Formula, Symmetry, System, Theory, Remark, Result, lab value
alpha-WCl₆, -, -, PBE, -, mean atomic volume 35.5 Å3/atom, volume = 25.50 Å³/atom (diffraction)
titanite-type CaSi₂O₅, -, -, BLYP, -, unit cell dimension a 6.505 angstrom; length of lattice vector b 8.520 angstrom; lattice parameter c 6.685 angstrom; crystallographic angle β 113.91 degrees, "a = 6.342 Å (single crystal, single-crystal X-ray diffraction at room pressure, on the paper's own axes)"
FeBr₂, "P3̄m1, #164", -, HSE06+D3, D3 may have made this false, calculated band gap 3.42 eV, -
K₃Cr₂P₃S₁₂, "P2₁/c, #14", structure relaxed with r2SCAN+rVV10, r²SCAN0, -, calculated band gap 4.05 eV, -